DFT results

At the r2SCAN level, ZrTa2Rh9 (space group P-3m1) shows an a-axis length of 5.494 angstrom, a c lattice constant of 6.729 angstrom, a ρ_calc of 13.02 g cm⁻³, a mean nearest-neighbour distance of 2.720 angstrom, a smallest first-neighbour distance of tantalum of 2.725 angstrom and a distance from Ta to its farthest first-shell neighbor of 2.747 angstrom. According to PBEsol, CoPdCu2N (space group P4/mmm) has a spin polarisation in the vicinity of the Fermi level of -60.02 % and a largest local magnetic moment (spin contribution) of 1.192 μB. At the PBEsol level, ordered InP0.5Sb0.5 (space group Cm) shows a K_0 of 53 GPa. According to r2SCAN, Cu2Al2Se3S (space group Pm) has a formation energy per atom of -0.68 eV per atom. According to PET-OMat-S (machine-learned potential), La2MgNPt (space group P4/mmm) has a formation energy per atom of -0.91 eV per atom. At the LDA level, ordered Ge1.5Si1.5C (space group Pmm2) (at 6 GPa) shows a DOS within ~0.2 eV of E_F of 0.091 states/eV per atom. According to HSE06+D3(BJ), ZrTe2 (space group R-3m) (at 4.5 GPa) has a DOS within ~0.2 eV of E_F of 0.247 states/eV per atom and a mean carrier speed at the Fermi energy of 7.428 10⁵ m/s. In the lab, unstrained Ta2N (hexagonal, P63/mmc) shows a band gap of 0 eV (metallic, no gap). At the revTPSS level, Ta2N (space group P63/mmc) (on the lattice of Mo2N) shows a computed band gap E_g of 0.00 eV. As measured, HSi (P-3m1) has a volume of 17.15 Å³/atom (diffraction). At the LDA level, HSi (space group R-3m) shows a mean atomic volume of 14.5 Å³ per atom. According to PBEsol, Au2Si5Sr2Zn (space group Amm2) has a DOS within ~0.4 eV of E_F of 0.332 states/eV per atom, a Voigt–Reuss–Hill shear modulus of 35.99 GPa, an isotropic Young's modulus in the Voigt–Reuss–Hill (VRH) scheme of 94.38 GPa, a maximum zone-centre vibrational frequency of the computational cell of 350.0 cm^-1, a Voigt-Reuss-Hill Poisson ratio ν_VRH of 0.311 and a longitudinal wave velocity of the polycrystalline aggregate of 4.433 km/s. At the PBEsol level, BrLaO2Pb (space group I4mm) shows a long-wavelength refractive index n_∞ averaged over polarisation directions of 2.277 and a Δn (n_e − n_o) of -0.091. At the EV93 level, Al2GaP3 (space group P3m1) (at 2 GPa) shows a computed minimum direct band gap of 2.658 eV. At the HSE06 level, CHf6NO (space group P312) shows a mean atomic volume of 15.6 Å³ per atom. According to r2SCAN+SOC, InScAl3Sb5 (space group Imm2) has a computed minimum direct band gap of 0.930 eV. According to HSE06, Al3AuZr2 (space group R-3m) has a K_0 of 133 GPa. At the PBEsol level, BaMgO2 (space group Cmcm) shows a static ε_r of 19.2.